Calculated properties

When Ga₂CdHg₃Mg₂Cu₂Te₁₀ [C2] is calculated with r2SCAN+rVV10, the lattice thermal conductivity in its best direction at 300 K by the Boltzmann equation in r2SCAN is 1.25 W/(m K).
We ran r2SCAN+rVV10 on GaInTeSe [R3m] (temperature: 300) and found that its lattice thermal conductivity in its best direction at 300 K by the Boltzmann equation in r2SCAN is 12.23 W/(m K), its mean lattice thermal conductivity with one isotope of each element at 300 K by the Boltzmann equation in r2SCAN is 8.83 W/(m K), its share of the heat-carrying phonons' scattering that is by four-phonon collisions at 300 K by the Boltzmann equation in r2SCAN is 13.4 %, its free path beyond which half of the heat is carried at 300 K by the Boltzmann equation in r2SCAN is 113.7 nm, its lattice thermal conductivity along a at 300 K by the Boltzmann equation in r2SCAN is 12.23 W/(m K) and its lattice thermal conductivity along b at 300 K by the Boltzmann equation in r2SCAN is 12.23 W/(m K).
When GaSiS [R-3m] (temperature: 300) is calculated with r2SCAN+D4, the lattice thermal conductivity in its best direction at 300 K by the Boltzmann equation in r2SCAN is 34.90 W/(m K), the mean lattice thermal conductivity with one isotope of each element at 300 K by the Boltzmann equation in r2SCAN is 26.21 W/(m K), the share of the heat-carrying phonons' scattering that is by four-phonon collisions at 300 K by the Boltzmann equation in r2SCAN is 12.0 %, the free path beyond which half of the heat is carried at 300 K by the Boltzmann equation in r2SCAN is 87.5 nm, the lattice thermal conductivity along a at 300 K by the Boltzmann equation in r2SCAN is 34.90 W/(m K) and the lattice thermal conductivity along b at 300 K by the Boltzmann equation in r2SCAN is 34.90 W/(m K).
We ran r2SCAN+rVV10 on BP [R3m] (temperature: 300) and found that its lattice thermal conductivity in its best direction at 300 K by the Boltzmann equation in r2SCAN is 417.14 W/(m K), its mean lattice thermal conductivity with one isotope of each element at 300 K by the Boltzmann equation in r2SCAN is 418.76 W/(m K), its share of the heat-carrying phonons' scattering that is by four-phonon collisions at 300 K by the Boltzmann equation in r2SCAN is 1.8 %, its free path beyond which half of the heat is carried at 300 K by the Boltzmann equation in r2SCAN is 696.4 nm, its lattice thermal conductivity along a at 300 K by the Boltzmann equation in r2SCAN is 417.14 W/(m K) and its lattice thermal conductivity along b at 300 K by the Boltzmann equation in r2SCAN is 417.14 W/(m K). As measured, BP (F-43m) has a thermal conductivity of 350 W/(m K) (300 K).
We ran r2SCAN on CdSbP [P4₁22] (temperature: 300) and found that its lattice thermal conductivity in its best direction at 300 K by the Boltzmann equation in r2SCAN is 3.30 W/(m K), its mean lattice thermal conductivity with one isotope of each element at 300 K by the Boltzmann equation in r2SCAN is 2.26 W/(m K), its share of the heat-carrying phonons' scattering that is by four-phonon collisions at 300 K by the Boltzmann equation in r2SCAN is 11.7 %, its free path beyond which half of the heat is carried at 300 K by the Boltzmann equation in r2SCAN is 92.0 nm, its lattice thermal conductivity along a at 300 K by the Boltzmann equation in r2SCAN is 1.72 W/(m K) and its lattice thermal conductivity along b at 300 K by the Boltzmann equation in r2SCAN is 1.72 W/(m K).
We ran r2SCAN on Al₂SiSe [I-42d] and found that its lattice thermal conductivity in its best direction at 300 K by the Boltzmann equation in r2SCAN is 18.44 W/(m K) and its rise in the lattice thermal conductivity in r2SCAN at 300 K with one isotope of each element is 4.7 %.
When Os₄ThAs₁₀P₂ [C2/m] (temperature: 300) is calculated with r2SCAN, the lattice thermal conductivity in its best direction at 300 K by the Boltzmann equation in r2SCAN is 6.55 W/(m K), the mean lattice thermal conductivity with one isotope of each element at 300 K by the Boltzmann equation in r2SCAN is 5.81 W/(m K), the share of the heat-carrying phonons' scattering that is by four-phonon collisions at 300 K by the Boltzmann equation in r2SCAN is 5.2 %, the free path beyond which half of the heat is carried at 300 K by the Boltzmann equation in r2SCAN is 31.6 nm, the lattice thermal conductivity along a at 300 K by the Boltzmann equation in r2SCAN is 5.51 W/(m K) and the lattice thermal conductivity along b at 300 K by the Boltzmann equation in r2SCAN is 6.55 W/(m K).
We ran r2SCAN+rVV10 on In₂KCsSb₈ [Pmn2₁] and found that its lattice thermal conductivity in its best direction at 300 K by the Boltzmann equation in r2SCAN is 2.37 W/(m K).
We ran r2SCAN on YAlB₂O₆ [R-3] (temperature: 300, grain: 20) and found that its lattice thermal conductivity in its best direction at 300 K by the Boltzmann equation in r2SCAN is 12.54 W/(m K), its mean lattice thermal conductivity with one isotope of each element at 300 K by the Boltzmann equation in r2SCAN is 11.74 W/(m K), its share of the heat-carrying phonons' scattering that is by four-phonon collisions at 300 K by the Boltzmann equation in r2SCAN is 3.4 %, its free path beyond which half of the heat is carried at 300 K by the Boltzmann equation in r2SCAN is 50.3 nm, its lattice thermal conductivity along a at 300 K by the Boltzmann equation in r2SCAN is 12.54 W/(m K) and its lattice thermal conductivity along b at 300 K by the Boltzmann equation in r2SCAN is 12.54 W/(m K).
When chalcopyrite CdSiAs₂ (temperature: 300, grain: 50) is calculated with r2SCAN, the lattice thermal conductivity in its best direction at 300 K by the Boltzmann equation in r2SCAN is 7.97 W/(m K), the mean lattice thermal conductivity with one isotope of each element at 300 K by the Boltzmann equation in r2SCAN is 7.79 W/(m K), the share of the heat-carrying phonons' scattering that is by four-phonon collisions at 300 K by the Boltzmann equation in r2SCAN is 13.6 %, the free path beyond which half of the heat is carried at 300 K by the Boltzmann equation in r2SCAN is 248.3 nm, the lattice thermal conductivity along a at 300 K by the Boltzmann equation in r2SCAN is 7.97 W/(m K) and the lattice thermal conductivity along b at 300 K by the Boltzmann equation in r2SCAN is 7.97 W/(m K).
We ran r2SCAN on AuCuAgY₃Te₆ [Cm] and found that its lattice thermal conductivity in its best direction at 300 K by the Boltzmann equation in r2SCAN is 1.02 W/(m K).
When ZnAl2GeSb4 [I-4] (temperature: 300) is calculated with r2SCAN+rVV10, the lattice thermal conductivity in its best direction at 300 K by the Boltzmann equation in r2SCAN is 28.55 W/(m K), the mean lattice thermal conductivity with one isotope of each element at 300 K by the Boltzmann equation in r2SCAN is 28.14 W/(m K), the share of the heat-carrying phonons' scattering that is by four-phonon collisions at 300 K by the Boltzmann equation in r2SCAN is 15.8 %, the free path beyond which half of the heat is carried at 300 K by the Boltzmann equation in r2SCAN is 743.6 nm, the lattice thermal conductivity along a at 300 K by the Boltzmann equation in r2SCAN is 28.55 W/(m K) and the lattice thermal conductivity along b at 300 K by the Boltzmann equation in r2SCAN is 28.55 W/(m K).